Crystal	Symmetry	Case	Theory	Remark	Result	measured
ZrTiCN	P4/mmm, #123	-	DFT (r2SCAN)	-	elastic modulus C13 115.4 GPa; elastic modulus C33 495.7 GPa; elastic modulus C44 172.5 GPa; Poisson's ratio (Hill) 0.208; polycrystalline P-wave velocity 9.165 km s⁻¹; polycrystalline transverse sound velocity 5.564 km s⁻¹	ZrTiCN (alloy, Fm-3m): Poisson's ratio = 0.21 (sound velocity)
Lu4Ti3O12	R-3, #148	under biaxial strain of -3% in the (0001) plane, other dimensions fixed	optB88-vdW	doubtful	hole effective mass (harmonic mean over directions) 1.693 m_e	-
YGaAl2N4	Cm, #8	-	DFT (LDA)	-	electron band mass 0.26 m_e	-
WMoSe4	P-6m2, #187	-	SCAN	-	calculated direct gap Eg,dir 1.213 eV	WMoSe4 (alloy, P63/mmc): smallest direct gap = 1.56 eV (optical absorption at room temperature)
PbSi2Ge3	P3m1, #156	-	PET-OMat-S (machine-learned potential)	-	bulk modulus K 53 GPa	-
Li2ThN2	P-3	at 3 GPa	r2SCAN+rVV10	-	volume 12.6 A^3/atom	Li2ThN2 (P-3) at ambient pressure: volume = 13.11 Å³/atom (diffraction)
LuRu3B2	P6/mmm, #191	ε_biax = +3% in the (0001) plane	PET-OMat-S (machine-learned potential)	-	E_strain 28.30 meV per atom; mean biaxial stress (tension positive) 10.90 GPa	-
silicon(IV) selenide	P3221, #154	-	MACE-MPA-0 (machine-learned potential)	-	bulk modulus K 24 GPa	-
Cd2Bi	P63/mmc, #194	pressure: 6 GPa	r2SCAN+SOC	doubtful	D(E) averaged from about 0.2 eV below to about 0.2 eV above EF 0.444 states/eV per atom	-
indium(II) sulfide	-	2D sheet, +1% in-plane biaxial strain	rSCAN	-	calculated direct gap Eg,dir 2.513 eV	-
FeNi2	I4/mmm, #139	-	DFT (PBE)	-	volume 11.2 A^3/atom	-
gallium monoarsenide	P63/mmc, #194	-	PBE+D3(BJ)	-	D(E) averaged from about 0.2 eV below to about 0.2 eV above EF 0.417 states/eV per atom; average vF 8.799 10⁵ m/s; energy relative to zinc blende 268.4 meV per atom	-
SrPbTi2O6	Pmm2, #25	-	SevenNet-0 (machine-learned potential)	doubtful: it relaxed to a cell whose proportions differ from the given one's by over 8%	Hill-averaged shear modulus GH 37.81 GPa; E_Hill 92.31 GPa	-
InAl2GaS6	R3	+3.6% biaxial strain in the (11-20) plane	PET-MAD-S 1.6+D3(BJ) (machine-learned potential)	-	volume 19.2 A^3/atom	-
TbCuIn	P-62m	-2.25% biaxial strain in the (0001) plane	DFT (PBEsol)	doubtful	E_strain 5.804 meV per atom	-
Hf3Ti3Al6C10	P-3m1, #164	using the Hf3V3Al6C10 cell parameters	DFT (PBE)	-	D(E) averaged from about 0.4 eV below to about 0.4 eV above EF 0.117 states/eV per atom	-
BaSrHf2O6	Imm2, #44	[100]–[010] shear strain: +2.25%	DFT (PBEsol)	-	E_strain 1.930 meV per atom; shearing stress 1.940 GPa	-
In2NP	P3m1, #156	-	DFT (PBEsol)	-	volume 20.1 A^3/atom	-
C2Si3	Cm, #8	-2.4% [100] uniaxial strain	DFT (PBEsol)	-	volume 11.8 A^3/atom	-
CaCeZr2O7	Imma	-1.5% biaxial strain in the (100) plane	DFT (PBE)	-	volume 13.4 A^3/atom	-
CdCuO2	P4/mmm, #123	-	DFT (PBEsol)	-	bulk modulus K 162 GPa	-
magnesite (magnesium carbonate)	-	ε_biax = +1.5% in the (11-20) plane	MACE-MPA-0 (machine-learned potential)	-	volume 9.9 A^3/atom	unstrained MgCO3 (R-3c): volume = 9.29 Å³/atom (diffraction)
TiSnS4	P-3m1, #164	-	hybrid DFT (HSE06)	-	calculated direct gap Eg,dir 1.363 eV	-
Nb3Ta3PtAl	R3, #146	-	DFT (r2SCAN)	-	D(E) averaged from about 0.2 eV below to about 0.2 eV above EF 1.215 states/eV per atom	-
Ni2Cu3	C2/m, #12	ε_biax = -1.2% in the (001) plane	DFT (PBE)	-	a 7.860 Å; b-axis lattice constant 3.548 Å; cell length c 5.610 Å; density ρ 9.023 g/cm³; nearest-neighbor distance averaged over all atoms 2.492 Å; smallest first-neighbour distance of copper 2.496 Å	-
Ta3WO8	Cmmm	-	WC	-	D(E) averaged from about 0.4 eV below to about 0.4 eV above EF 0.421 states/eV per atom	-
LiCu3Cr2F12	Cmmm, #65	-	PBE+U	-	net spin moment 0.22 Bohr magnetons per atom	-
PtCu2NiSi4	Pm, #6	-	DFT (PBE)	-	volume 13.8 A^3/atom	-
GeSi4C5	R3m, #160	pressure: 2.5 GPa	SevenNet-l3i5 (machine-learned potential)	-	volume 11.3 A^3/atom	-
PbMg5SeTe5	P3m1, #156	-	HSE06@PBE	-	calculated band-gap energy 2.01 eV	-
MoZrS4	Cmmm, #65	-	DFT (r2SCAN)	-	density ρ 4.159 g/cm³; nearest-neighbor distance averaged over all atoms 2.430 Å; a 8.492 Å; b-axis lattice constant 8.579 Å; cell length c 3.458 Å; Zr-site bond length averaged over the 6 nearest neighbours 2.539 Å	-
K2Zn3P2Br2	Ima2	+4.5% shear strain between [001] and [100]	HSE06@PBE	-	calculated direct gap Eg,dir 3.059 eV	-